First-principles data

BaSiP2O8 (space group C2/m, monoclinic), Ge_Si center, site fraction 1/4 | HSE06 | calculated widest gap in the density of states around EF: 7.057 eV | calculated energy gap between occupied and unoccupied states: 7.057 eV
CaCu3Sn4O12 (space group Im-3, cubic), neutral V_Cu center, 40-atom host supercell | HSE06 (remark: doubtful) | calculated widest gap in the density of states around EF: 1.544 eV
CdIn2S2Se2 (space group C2), Cl substituting for S, 1 in 10 | HSE06 | calculated widest gap in the density of states around EF: 2.026 eV | calculated energy gap between occupied and unoccupied states: 0.000 eV; vs experiment: undoped CdIn2S2Se2 (phase not stated): band gap 1.95 eV (298 K)
Cd2HgSTe2 (space group I-4m2, tetragonal), I_S center, site fraction 1/5 | HSE06 | calculated widest gap in the density of states around EF: 0.759 eV | calculated energy gap between occupied and unoccupied states: 0.000 eV
BaPdI4O12 (space group P1, triclinic), Sn_I center (site 3 of 4), doped with 12.5% tin | r²SCAN | calculated widest gap in the density of states around EF: 1.462 eV | calculated energy gap between occupied and unoccupied states: 0.438 eV; vs experiment: undoped BaPdI4O12 (P1): band gap 1.97 eV (UV-vis diffuse reflectance)
BeCu2Br4 (space group I-42m, tetragonal) | r²SCAN | calculated widest gap in the density of states around EF: 2.319 eV | calculated energy gap between occupied and unoccupied states: 2.319 eV
hexagonal CdTe, Ir_Cd center, site fraction 1/18 | HSE06 (remark: doubtful: the step to a band edge, which was taken from another method's bands, may not hold here) | calculated widest gap in the density of states around EF: 0.971 eV | calculated energy gap between occupied and unoccupied states: 0.971 eV; vs experiment: CdTe (P63mc): band gap 1.47 eV (film, UV-Vis absorption)
Cd3Zn2S5 (space group Imm2, orthorhombic) | M11 | calculated widest gap in the density of states around EF: 7.390 eV | calculated energy gap between occupied and unoccupied states: 7.390 eV